DFT results

Q: What does BEEF-vdW give for BaCaSbF (P4/nmm)?
A: The B$_{0}$ is 29 GPa.

Q: What does GGA-PBEsol give for YCuGe (P6$_{3}$mc)?
A: The B$_{0}$ is 95 GPa.

Q: What does GGA-PBEsol give for La$_{2}$LuAlO$_{6}$ (R$\bar{3}$)?
A: The B$_{0}$ is 165 GPa.

Q: What does PET-OMat-S (machine-learned potential) give for Ti4MoCo3 (P4/mmm)?
A: The B$_{0}$ is 161 GPa.

Task: estimate the PET-OMAD-S (machine-learned potential) result for Zr8HfTiGa2 (I4/mmm).
Answer: B$_{0}$ 90 GPa

Task: estimate the GGA-PBEsol result for Hf3TaPd2Si4 (Cm).
Answer: B$_{0}$ 184 GPa

Task: estimate the GGA-PBEsol result for NbMoSi$_{2}$ (Imm2).
Answer: B$_{0}$ 186 GPa

Task: estimate the revPBE0 result for TlMgRhI$_{6}$ (P312).
Answer: B$_{0}$ 12 GPa

Q: What does PET-OMat-S (machine-learned potential) give for Sc4GaPS2 (P2/m)?
A: The B$_{0}$ is 87 GPa.

Q: What does GGA-PBEsol give for Ta4Ru3 (P6/mmm)?
A: The B$_{0}$ is 261 GPa.

Q: What does HSE give for cadmium gallium sulfide (P$\bar{4}$2m)?
A: The B$_{0}$ is 54 GPa.

Task: estimate the r²SCAN result for Ca$_{2}$LuS$_{3}$ (P$\bar{3}$m1).
Answer: B$_{0}$ 75 GPa

Q: What does GGA-PBEsol give for K$_{2}$Mg$_{3}$SiP$_{4}$ (C222)?
A: The B$_{0}$ is 27 GPa.

Q: What does GGA-PBEsol give for TaNb$_{3}$AsP$_{3}$ (Pmm2)?
A: The B$_{0}$ is 200 GPa.

Q: What does rVV10 give for LaY$_{5}$Cl$_{6}$ (Cm)?
A: The B$_{0}$ is 28 GPa.

Q: What does PET-OMAD-S (machine-learned potential) give for VAsP (C2/m)?
A: The B$_{0}$ is 139 GPa.

Task: estimate the DFT-LDA result for La$_{3}$Y (Pm$\bar{3}$m).
Answer: B$_{0}$ 34 GPa

Q: What does PET-OMAD-S (machine-learned potential) give for CsScSe$_{2}$ (P$\bar{3}$m1)?
A: The B$_{0}$ is 40 GPa.

Task: estimate the MACE-MPA-0 (machine-learned potential) result for Cu2Sn2As3Sb (C2).
Answer: B$_{0}$ 57 GPa

Task: estimate the PET-OMAD-S (machine-learned potential) result for scandium orthovanadate (Cmcm).
Answer: B$_{0}$ 84 GPa
Experimentally, ScVO4 (zircon, I41/amd) has a bulk modulus of 178 GPa (300 K, high-pressure powder XRD).

Q: What does GGA-PBEsol give for Ti2Nb2N3 (C2/m)?
A: The B$_{0}$ is 263 GPa.

Task: estimate the PET-OMat-S (machine-learned potential) result for Ta$_{4}$Nb$_{2}$Mo (Cmmm).
Answer: B$_{0}$ 199 GPa

Task: estimate the PET-MAD-S 1.6 (machine-learned potential) result for sodium tetraselenophosphate (Pmn2$_{1}$).
Answer: B$_{0}$ 22 GPa

Q: What does HSE06+D3(BJ) give for SbN$_{2}$F$_{5}$ (Immm)?
A: The B$_{0}$ is 14 GPa.